Computed values

3R-MoS2 [R3m], at 1.5 GPa by PBE+D3(BJ) → lattice constant a 3.140 Å, lattice constant c 17.61 Å, density 5.303 g/cm³, mean distance to the nearest neighbour 2.393 Å, shortest distance from S to its first shell of neighbours 2.393 Å, longest distance from S to its first shell of neighbours 2.394 Å; vs measured: MoS2 (3R, R3m) at ambient pressure: density 5.0098 g/cm³ (single crystal); MoS2 (rhombohedral, R3m) at ambient pressure: a = 3.16, c = 18.45 Å
Bi8Te9 [R-3m], -2% biaxial strain in the (0001) plane by B3LYP (remark: doubtful) → calculated band gap 0.4 eV
Ti3Co3Ge2Si [P-62m, hexagonal] by LDA → density of states within about 0.2 eV of the Fermi level 0.849 states/eV per atom, largest spin moment on one atom 0.000 μB
romarchite (SnO) by r²SCAN+D3(BJ) → energy relative to the Cmce (form 1) structure -153.0 meV/atom
alpha-cristobalite SiO2 [P41212, tetragonal], +2.4% (001) biaxial strain, out-of-plane dimension fixed by HSE06@PBE → calculated smallest direct gap 7.204 eV; vs measured: unstrained SiO2 (P42/mnm): optical gap 8.75 eV (single crystal, 290 K, optical absorption threshold)
AgSbSeTe [P3m1, trigonal] by PBE → lowest optical phonon at the zone centre (negative if imaginary) 42.23 cm⁻¹
ScNi2Al10 [Cmcm, orthorhombic] by PBE → volume 16 Å³/atom
Rb2CoSe2 [Ibam, orthorhombic] by PBE (remark: not the ground state; doubtful: it includes the strain energy of another functional's geometry) → energy of formation -0.8 eV/atom
V [Im-3m, cubic], under an applied pressure of 10 GPa by EAM (force field) → volume 13 Å³/atom; vs measured: V (Im-3m) at ambient pressure: volume 13.85 Å³/atom (300 K, diffraction)
CdZnSSe [P3m1, trigonal], (0001) in-plane biaxial strain of -1% by PBE → volume 25 Å³/atom
LiMn3Fe2O8 [R3m], at 3 GPa by PBEsol → change in volume -1.513 %
Sr2AlMnO5F [Pmmm, orthorhombic] by PBE (remark: not the ground state; doubtful) → density of states within about 0.2 eV of the Fermi level 0.076 states/eV per atom, spin polarisation near the Fermi level 71.96 %